DFT results

Compound, Space group, System, Functional, Remark, Result, experiment
CaO3, "Aea2, orthorhombic", -, DFT-PBEsol, without LO-TO splitting, highest zone-center phonon 923 cm-1, -
Na2TeBr4I2, I4/m, -, DFT-HSE06, -, density 3.602 g/cm³; mean distance to the nearest neighbour 2.828 Å; lattice constant a 8.506 Å; lattice constant c 9.520 Å; mean distance from the Na site to its 8 nearest neighbours 3.643 Å, -
CrB-type zirconium monosilicide, -, -, DFT-r2SCAN, -, longest distance from Si to its first shell of neighbours 2.911 Å, -
TiSiC2, "P3m1, trigonal", under an applied pressure of 6 GPa, DFT-HSE06, -, calculated band gap 1.71 eV, -
AuAlO2, "Pna2_1, orthorhombic", -, SevenNet-0 (machine-learned potential), -, shear modulus (Hill average) 29.38 GPa; Young's modulus (Hill average) 72.67 GPa; Poisson's ratio (Hill average) 0.237; longitudinal speed of sound in a polycrystal 3.538 km/s; transverse speed of sound in a polycrystal 2.078 km/s; elastic Debye temperature 274.4 K, -
Al4SiGe3P4, "Cm, monoclinic", ε_biax = -2% in the (001) plane, DD-r2SCANH, -, calculated smallest direct gap 1.619 eV, -
Ta2CrMn2Re, "C2/m, monoclinic", -, DFT-PBEsol, -, magnetic moment 0.36 μB/atom, -
YCs2BiSeS3, "Pm, monoclinic", -, DFT-PBEsol, -, electron effective mass 0.37 m_e, -
NiB, P63/mmc, -, DFT-PBEsol, -, resistivity at 300 K 16.1 μΩ cm, NiB (Cmcm): resistivity 50 μΩ cm (295 K)
ZnBiI, Cmcm, on the lattice of ZnSbI, HSE06+D3(BJ), -, calculated band gap 0.51 eV, -
lithium niobate-type zinc metagermanate, -, -, r2SCAN+D3(BJ)-ATM, -, volume 9.4 Å³/atom, -
Al3P2As, Imm2, -, DFT-PBEsol, -, longest distance from P to its first shell of neighbours 2.378 Å, -
Pb2SSe, P-4m2, -, evGW@r2SCAN, -, calculated band gap 1.26 eV, "PbS0.5Se0.5 (alloy, Fm-3m): band gap 0.33 eV (300 K)"
Cs2AuH5, "I4mm, tetragonal", -, DFT-r2SCAN, without LO-TO splitting, highest zone-center phonon 2076 cm-1, -
ScAlN2, "R-3m, rhombohedral", ε_biax = +2% in the (0001) plane, r2SCAN-L, -, volume 10.1 Å³/atom, -
Ni2CuIn, "P4/mmm, tetragonal", -, vdW-DF3-opt2, -, elastic constant C13 132.9 GPa; elastic constant C33 204.5 GPa; elastic constant C44 97.09 GPa; Drude plasma energy (mean over directions) 4.429 eV; Drude plasma energy (in the basal plane) 3.844 eV; Drude plasma energy (along c) 5.412 eV, -